Computed values

DFT-LDA predicts that (Ca, Hf) co-doped layered hexagonal Al0.75Sc0.25N with 2.08% Ca and 2.08% Hf on the cation sites, layers held flat (stress-free, one quasi-random Al34Sc12HfCaN48 cell) (remark: not checked against measurements) has a cell length a of 3.397 Å and a c lattice parameter of 4.233 Å. DFT-LDA gives the polar Pca2₁ phase of ZrO2 with 6.25 cat.% Ga and compensating vacancies on 1.56% of O sites ((001) film at -3% biaxial strain, one quasi-random Zr30Ga2O63 cell) (remark: not checked against measurements) a cell length a of 5.041 Å, a cell length b of 4.857 Å and a c lattice parameter of 5.135 Å. GGA-PBEsol gives wurtzite GaN with Ca on 25% of the cation sites and Ti on 25% of the cation sites (stress-free, one quasi-random Ga24Ca12Ti12N48 cell) (remark: not checked against measurements) a cell length a of 3.369 Å and a c lattice parameter of 5.235 Å. DFT-LDA gives anatase-phase TiO2 in which 1 N and 1 F replace O atoms in a cell of 8 formula units (lowest arrangement found, stress-free, space group Cmm2, the ideal anatase cell's axes a ≤ b) (remark: not checked against measurements) an a-axis length of 3.748 Å, a unit-cell dimension b of 3.776 Å, a unit cell parameter c of 9.451 Å and a formula unit volume Vfu of 33.44 Å^3. r²SCAN predicts that YPtSi (Pnma) (axes b < a < c) has a cell length a of 7.017 Å, a unit cell dimension b of 4.275 Å and a unit-cell parameter c of 7.448 Å. r²SCAN gives the barium ruthenium germanide BaRu2Ge2 (Fddd) (axes a < b < c) a cell length a of 6.483 Å, a unit cell dimension b of 10.572 Å and a unit-cell parameter c of 12.608 Å. r²SCAN predicts that LaPdSb (P63/mmc) (remark: without dispersion, so weakly bound layers or chains may lie too far apart) has a cell length a of 4.625 Å and a unit-cell parameter c of 8.285 Å. r2SCAN+rVV10 gives Al0.67Sc0.33N (wurtzite), Gd content 16.7% of cation sites (stress-free, one quasi-random Al24Sc16Gd8N48 cell) (remark: not checked against measurements) a cell length a of 3.402 Å and a c lattice parameter of 5.062 Å. DFT-LDA predicts that layered hexagonal (held flat) GaN with Ca on 16.7% of the cation sites and Hf on 16.7% of the cation sites (stress-free, one quasi-random Ga32Ca8Hf8N48 cell) (remark: not checked against measurements) has a cell length a of 3.471 Å and a c lattice parameter of 4.600 Å. r²SCAN predicts that the tantalum iridium silicide TaIrSi (Pnma) (axes b < a < c) has a cell length a of 6.400 Å, a unit cell dimension b of 3.781 Å and a unit-cell parameter c of 7.276 Å. Measurements on it find a = 6.381, b = 3.787, c = 7.268 Å (diffraction, on the paper's own axes). DFT-LDA predicts that a periodic (001) heterostructure of alternating B1-phase MgO and BeO layers (5 and 1 cation planes in turn, stress-free, space group Pmc21, pseudocubic axes a ≤ b) (remark: not checked against measurements; functionals give different space groups) has an a-axis length of 4.182 Å, a unit-cell dimension b of 4.188 Å, a unit cell parameter c of 4.002 Å and a formula unit volume Vfu of 17.52 Å^3. DFT-LDA gives (Mg, Nb)-codoped w-GaN with Mg on 4.17% and Nb on 2.08% of cation sites (stress-free, one quasi-random Ga45Mg2NbN48 cell) (remark: not checked against measurements) a cell length a of 3.166 Å and a c lattice parameter of 5.148 Å. GGA-PBEsol gives (Li, Al)-codoped w-ZnO with Li on 16.7% and Al on 16.7% of cation sites (stress-free, one quasi-random Zn32Li8Al8O48 cell) (remark: not checked against measurements) a cell length a of 3.190 Å and a c lattice parameter of 5.104 Å. GGA-PBEsol gives wurtzite AlN with Mg on 12.5% of the cation sites and Si on 12.5% of the cation sites (stress-free, one quasi-random Al36Mg6Si6N48 cell) (remark: not checked against measurements) a cell length a of 3.123 Å and a c lattice parameter of 4.993 Å. GGA-PBEsol gives Al0.75Sc0.25N:Ca (rock salt, 18.8 cation% Ca, 6.25% of N sites vacant for charge compensation) (stress-free, one quasi-random Al27Sc12Ca9N45 cell) (remark: not checked against measurements) a cell length a of 4.401 Å. r²SCAN predicts that Pca2₁ ZrO2 with 6.25% Ge on the cation sites ((001) film at -3% biaxial strain, one quasi-random Zr30Ge2O64 cell) (remark: not checked against measurements) has a cell length a of 5.159 Å, a cell length b of 4.901 Å and a c lattice parameter of 5.179 Å. RPBE predicts that AlB2-type zirconium boride has a cell length a of 3.187 Å and a unit-cell parameter c of 3.561 Å. When ZrB2 (P6/mmm) is measured, a = 3.17, c = 3.532 Å (polycrystal, X-ray diffraction). r2SCAN+rVV10 predicts that rock salt Ga0.75Sc0.25N with compensating vacancies on 4.17% of the cation sites and compensating vacancies on 4.17% of the N sites (stress-free, one quasi-random Ga34Sc12N46 cell) has a cell length a of 4.323 Å. r2SCAN+rVV10 gives layered hexagonal (held flat) ZnO (clamped to the wurtzite phase's (0001) plane at +3% biaxial strain) (remark: not checked against measurements) a cell length a of 3.322 Å and a c lattice parameter of 4.614 Å. r²SCAN gives the polar Pca2₁ phase of HfO2 with 6.25 cat.% Sc and compensating vacancies on 1.56% of O sites ((001) film at +2% biaxial strain, one quasi-random Hf30Sc2O63 cell) (remark: not checked against measurements) a cell length a of 5.345 Å, a cell length b of 5.130 Å and a c lattice parameter of 5.016 Å. r²SCAN predicts that polar orthorhombic (Pca21) ZrO2 with La on 6.25% of the cation sites and Ta on 6.25% of the cation sites ((001) film at +2% biaxial strain, one quasi-random Zr28La2Ta2O64 cell) (remark: not checked against measurements) has a cell length a of 5.415 Å, a cell length b of 5.210 Å and a c lattice parameter of 5.082 Å. HSE predicts that polar orthorhombic Hf0.5Zr0.5O2 whose cation sites are 12.5% Al and 6.25% Si, with 3.12% of the O sites vacant to compensate (stress-free, one quasi-random Hf13Zr13Al4Si2O62 cell) (remark: not checked against measurements; the polar phase is strongly distorted) has a cell length a of 5.257 Å, a cell length b of 4.980 Å and a c lattice parameter of 5.028 Å. DFT-LDA gives AlN (wurtzite), Sc content 16.7% of cation sites ((0001) film at -2% biaxial strain, one quasi-random Al40Sc8N48 cell) (remark: not checked against measurements) a cell length a of 3.100 Å and a c lattice parameter of 5.043 Å. RPBE gives LiRuGa2 intermetallic (Fm-3m) a cell length a of 6.1161 Å. In the lab, LiRuGa2 (Fm-3m) shows a = 6.077 Å (diffraction). r²SCAN gives the zirconium copper germanide Zr3Cu4Ge2 (P-62m) a cell length a of 6.406 Å and a unit-cell parameter c of 4.005 Å. r²SCAN gives the vanadium gallium nitride V3Ga2N (P4_132) (remark: a lower, magnetic state may exist) a cell length a of 6.557 Å. In the lab, it shows a = 6.62 Å (cubic). GGA-PBEsol predicts that wz-AlN containing Mg and Hf at overall cation-site fractions of 12.5% and 12.5%, with the dopants filling consecutive (0001) cation layers in turn (stress-free, Al36Mg6Hf6N48 cell) (remark: not checked against measurements) has a cell length a of 3.184 Å and a c lattice parameter of 5.130 Å. GGA-PBEsol gives the polar Pca2₁ phase of HfO2 with 6.25 cat.% Yb and compensating vacancies on 1.56% of O sites (stress-free, one quasi-random Hf30Yb2O63 cell) (remark: not checked against measurements) a cell length a of 5.237 Å, a cell length b of 5.030 Å and a c lattice parameter of 5.067 Å. DFT-LDA predicts that rutile TiO2 ((110) film strained 25% of the way to the lattice of SnO2, space group Ima2, the ideal rutile cell's axes a ≤ b) (remark: not checked against measurements; its symmetry isn't settled) has an a-axis length of 4.551 Å, a unit-cell dimension b of 4.551 Å, a unit cell parameter c of 2.987 Å, a formula unit volume Vfu of 30.93 Å^3 and a max(abs(α − 90°), abs(β − 90°), abs(γ − 90°)) of 1.1 degrees. DFT-LDA predicts that the polar Pca2₁ phase of Hf0.5Zr0.5O2 with 3.12 cat.% Ca and compensating vacancies on 1.56% of O sites ((111) film at -3% biaxial strain, one quasi-random Zr16Hf15CaO63 cell) (remark: not checked against measurements) has a cell length a of 5.131 Å, a cell length b of 4.959 Å and a c lattice parameter of 4.995 Å. r²SCAN predicts that the polar Pca2₁ phase of ZrO2 with 18.8 cat.% Bi and compensating vacancies on 4.69% of O sites (stress-free, one quasi-random Zr26Bi6O61 cell) (remark: not checked against measurements; a more distorted form of the stress-free polar phase is lower) has a cell length a of 5.385 Å, a cell length b of 5.151 Å and a c lattice parameter of 5.177 Å. r²SCAN gives sodium thallide (P6_3/mmc) a cell length a of 5.162 Å and a unit-cell parameter c of 10.281 Å.